DFT results

Co7Ge3Si [P-6m2] / HSE / theoretical energy gap: 0.00 eV
monoclinic ordered RuGe₀.₅Si₀.₅ [P2₁, no. 4], +2.4% biaxial strain in (010), no Poisson relaxation / r2SCAN+rVV10 (remark: doubtful: the gap is so narrow that the bands may be crossed or inverted) / theoretical energy gap: 0.13 eV; vs expt.: unstrained RuGe0.5Si0.5 (alloy, P213): band gap = 0.2 eV (electrical transport)
rhombohedral ZrTiCN [R3m, no. 160], [11̄00] axis strained by -2.4%, remaining dimensions unchanged / v2-sregTM / theoretical energy gap: 0.00 eV
Au2InSeS2 [Cc] / HSE / theoretical energy gap: 0.00 eV
perovskite BiSrO₃, [100], [010] shear strain component = +2.25% / r²SCAN / theoretical energy gap: 0.68 eV
tetragonal TaCs₃Se₄ [I4̄2m, no. 121] / GGA-PBEsol / theoretical energy gap: 2.24 eV
tetragonal FeHg [P4/mmm, no. 123] / WC (remark: not the ground state) / theoretical energy gap: 0.00 eV
hexagonal PtCo₄Fe [P6/mmm, no. 191], [0001], [112̄0] shear strain component = +1.5% / optB88-vdW / theoretical energy gap: 0.00 eV
tetragonal Ag₄Mg₂Sr [I4/mmm, no. 139], [110] axis strained by +3%, remaining dimensions unchanged / r²SCAN / theoretical energy gap: 0.00 eV
monoclinic Sc₃LaAs₄Se₄ [Pm, no. 6], (010)-plane biaxial strain: +0.75% / M06 / theoretical energy gap: 1.08 eV
orthorhombic C₂Cl₄N₃P [Cmcm, no. 63] / LC-ωPBE / theoretical energy gap: 10.95 eV
orthorhombic MnGeO₂ [Cmc2₁, no. 36], (010)-plane biaxial strain: +2% / HSE / theoretical energy gap: 2.34 eV